Simulation summary

PdTe2 (Pa-3) / GGA-PBEsol / V/N 23.7 Å3/atom; vs experimental value: PdTe2 (P-3m1): volume 23.90 Å³/atom (113 K, diffraction)
VInPb2O6 (P4/mmm) / PET-OMAD-S (machine-learned potential) / V/N 12.9 Å3/atom
HfZr3O8 (P4/mmm), at 5 GPa / GGA-PBEsol / V/N 10.6 Å3/atom
MoNiSi (P-62m), at 3 GPa / GGA-PBEsol / V/N 12.7 Å3/atom
GaSe (P-6m2) / PET-OMAD-S+D3(BJ) (machine-learned potential) / V/N 22.9 Å3/atom; vs experimental value: volume 24.14 Å³/atom (diffraction)
Ga2PAs (P-4m2), +0.5% biaxial strain in the (100) plane / PW91 / V/N 22.8 Å3/atom
Ge2InSbTe5 (P-3m1) / rev-vdW-DF2 / V/N 29.8 Å3/atom
4H-ZnS (P63mc), -0.8% biaxial strain in the (0001) plane / PET-MAD-S 1.6 (machine-learned potential) / V/N 19.4 Å3/atom; vs experimental value: unstrained ZnS (4-layer polytype, P63mc): volume 19.81 Å³/atom (diffraction)
HMnO2 (Pmn21) / GGA-PBEsol (remark: not the ground state) / V/N 8.1 Å3/atom; vs experimental value: HMnO2 (Pnma): volume 8.72 Å³/atom (diffraction)
high-temperature hexagonal caesium copper trichloride (P63/mmc), at 1 GPa / CHGNet 0.3.0 (machine-learned potential) / V/N 26.2 Å3/atom; vs experimental value: CsCuCl3 (P6122) at ambient pressure: volume 26.94 Å³/atom (diffraction)
NbLi3S2Te2 (Cmm2) / GGA-PBE / V/N 26.8 Å3/atom
TiZrBa2O6 (P4/mmm), +1.6% uniaxial strain along [001] / rigid-ion Morse (force field) / V/N 13.9 Å3/atom
Y2La2N3F3 (Pm) / r²SCAN / V/N 16.2 Å3/atom
PtKRbI6 (F-43m) / MACE-MPA-0 (machine-learned potential) / V/N 42.2 Å3/atom
SnMgO2 (P4/nmm) / rev-vdW-DF2 / V/N 17.4 Å3/atom
Mo2ZnCdO8 (P2), +1.6% biaxial strain in the (100) plane / PET-OMat-S (machine-learned potential) / V/N 12.5 Å3/atom
Al2YLaO6 (R32) / LDA / V/N 10.2 Å3/atom
NbC (F-43m) / GGA-PBE / V/N 14.3 Å3/atom; vs experimental value: NbC (Fm-3m): volume 11.16 Å³/atom (diffraction)
CuSnO2 (P4mm) / LDA / V/N 14.6 Å3/atom
B2 rubidium iodide, +2% biaxial strain in the (001) plane / GGA-PBEsol / V/N 42.6 Å3/atom; vs experimental value: unstrained RbI (Fm-3m): volume 49.47 Å³/atom (diffraction)
SnSi4C5 (P3m1), +1.6% biaxial strain in the (0001) plane / PET-OMAD-S (machine-learned potential) / V/N 11.7 Å3/atom
GaAlInScN4 (P2/m) / GGA-PBEsol / V/N 10.4 Å3/atom
SnZrPb2O6 (R3m), at 7.5 GPa / GGA-PBEsol / V/N 13.5 Å3/atom
In4B2P3Sb3 (P3m1) / GGA-PBEsol / V/N 24.2 Å3/atom
AlSc4N5 (I4/mmm) / r²SCAN / V/N 10.9 Å3/atom
Mo3N2 (R3m) / GGA-PBEsol / V/N 11.0 Å3/atom
silver aluminium oxide (R3m) / LDA / V/N 10.3 Å3/atom; vs experimental value: AgAlO2 (P63/mmc): volume 11.09 Å³/atom (diffraction)
Ca2H3NO6 (P-62m) / MACE-MPA-0 (machine-learned potential) / V/N 10.3 Å3/atom
InAlSc2Y2As6 (P2/m) / MACE-MPA-0 (machine-learned potential) / V/N 22.4 Å3/atom
AlCo6Ir2Ta3 (Cm), at 6 GPa / PET-OMat-S (machine-learned potential) / V/N 13.1 Å3/atom
V2Al3As3 (R32), spins alternating (10-11) planes / GGA-PBEsol / V/N 15.2 Å3/atom
Co3Rh3Ti2 (P-4m2) / GGA-PBE / V/N 12.9 Å3/atom